Simulation summary

r²SCAN+U gives LiNiCrF6 [P42nm, no. 102] a calculated energy band gap of 3.81 eV.
r2SCAN gives Pd2AlSi2 [I4/mmm] a net magnetization of 0.00 μ_B/atom.
r2SCAN gives Rb3Sb7 [P63, no. 173] an enthalpy of formation of -0.36 eV/atom.
r²SCAN+rVV10 gives BaAgTeF [P4/nmm, no. 129] a mean atomic volume of 24.5 A^3/atom.
r²SCAN+U gives Mn3(CO3)F5 [P-62m] an enthalpy of formation of -2.26 eV/atom.
r²SCAN+D4 gives HgHCl [P4/nmm] an E_latt of 65.7 kJ/mol.
r²SCAN+rVV10 predicts that CsMn(CN)3 [I4/mmm, no. 139] has a density of 3.32 g/cm3, an energy above the lowest-energy combination of other phases of 104 meV/atom and an E_coh per atom of 5.48 eV/atom.
r2SCAN gives Sc2NiAl4Si3 [P-3m1] an enthalpy of formation of -0.44 eV/atom.
r2SCAN predicts that cubic antiperovskite Na3OCl has a mean atomic volume of 17.8 A^3/atom. Experimentally, it has a volume of 18.18 Å³/atom (diffraction).
r2SCAN predicts that Ba2V3F12 [R3, no. 146] has a net magnetization of 0.18 μ_B/atom.
PBE gives LiErSn [P63mc] a density of 7.13 g/cm3, an energy above the lowest-energy combination of other phases of -62 meV/atom and a density of states at the Fermi level of 0.23 per eV per atom.
r²SCAN+U gives rhombohedral CaUO4 an enthalpy of formation of -3.44 eV/atom. Experimentally, CaUO4 (R-3m) has a formation enthalpy of -1998.3 kJ/mol, or -3.4518 eV/atom (298 K).
DD-r²SCANH with spin-orbit coupling gives SrCdSbF [P4/nmm, no. 129] a calculated energy band gap of 1.41 eV.
r2SCAN gives Hf2Os5B2 [P4/mmm] a net magnetization of 0.01 μ_B/atom.
r²SCAN+U+rVV10 predicts that BeCrF4 [C2/c, no. 15] has a density of 3.01 g/cm3 and an energy above the lowest-energy combination of other phases of 57 meV/atom.
PBE gives YV2Si2 [I4/mmm, no. 139] a mean atomic volume of 16.6 A^3/atom.
vdW-DF3-opt2 predicts that SrCuScSe3 [Cmcm, no. 63] has an enthalpy of formation of -1.52 eV/atom.
G₀W₀@r²SCAN (with r²SCAN's spin-orbit coupling added) predicts that TlPbBrCl2 [Cmcm] has a minimum vertical band gap from one-shot GW with spin-orbit coupling of 3.93 eV and a calculated G₀W₀+SOC gap difference E_g(direct) − E_g(fundamental) of 0.32 eV.
HSE06 gives Bi2O2Te [I4/mmm] a calculated lowest direct bandgap of 1.72 eV and a calculated E_g (with SOC) of 0.10 eV.
r2SCAN gives NaLaO2 [P3m1, no. 156] a mean atomic volume of 17.7 A^3/atom.
r2SCAN predicts that Li3Mn3GeAs2 [P-62m, no. 189] (remark: the magnetic order is undecided) has a largest atomic magnetic moment of 4.17 Bohr magnetons, a magnetization of 0.00 T, a Fermi-level spin polarization magnitude of 0.0 % and an energy by which FM order is favored over the best competing order of -127 meV per magnetic atom.
r2SCAN gives ScZrGe2 [Amm2, no. 38] a net magnetization of 0.00 μ_B/atom.
G₀W₀@HSE06 gives Ba5HTe2F7 [P1, no. 1] a minimum direct G0W0 band gap (HSE06 starting point) of 3.66 eV and a G0W0 offset of the lowest direct gap above the band gap (HSE06 starting point) of 0.38 eV.
PBE gives MgSO4 [F-43m, no. 216] an enthalpy of formation of -1.89 eV/atom. Measurements on MgSO4 (phase not stated) find a formation enthalpy of -1261.8 kJ/mol, or -2.1796 eV/atom (298 K).